DFT-PBEsol run on MgHgZn4Te6 (P3m1, No. 156) finished: formation energy = -0.41 eV/atom
DFT (LDA) run on TiCoIrAl (P4_222, No. 93) finished: net magnetic moment = 0.17 μB/atom
hybrid DFT (HSE06) run on Ag2Al2STe3 (P1, No. 1), ordered, space group P1, 50% unlike pairs finished: volume = 28.2 Å³/atom
DFT (LDA) run on Co5Ni3 (Cmmm, No. 65) finished: net magnetic moment = 1.23 μB/atom
hybrid DFT (HSE06) run on Sc4Bi2PSe (P4/mmm) finished: calculated band gap = 0.00 eV
MACE-MPA-0 (machine-learned potential) run on LaNdBiO2 (P4/mmm, No. 123) finished: volume = 23.1 Å³/atom
DFT-PBEsol run on NaHg (Cmcm, No. 63), under 1 GPa finished: volume = 23.4 Å³/atom; vs experiment: NaHg (Cmcm) at ambient pressure: volume = 25.26 Å³/atom (diffraction)
AM05 run on Fe5Si7 (I4mm), -3% biaxial strain in the (001) plane finished: calculated band gap = 0.00 eV
hybrid DFT (HSE06) run on PtHgF6 (R-3, No. 148), under uniaxial strain of +1.6% in the [0001] direction finished: mean transverse strain = -0.896 %
DFT (r2SCAN) run on Ga3Al5P7As (R3m, No. 160), -0.75% (0001) biaxial strain finished: calculated band gap = 1.68 eV
MACE-MPA-0+D3(BJ) (machine-learned potential) run on BaSrCa2Bi2O (I4mm) finished: elastic constant C44 = 23.46 GPa, Poisson's ratio (Hill average) = 0.226, longitudinal speed of sound in a polycrystal = 3.740 km/s, transverse speed of sound in a polycrystal = 2.224 km/s, elastic Debye temperature = 237.7 K
DFT-PBEsol run on Cs3In3P2 (R-3m) finished: volume = 31.9 Å³/atom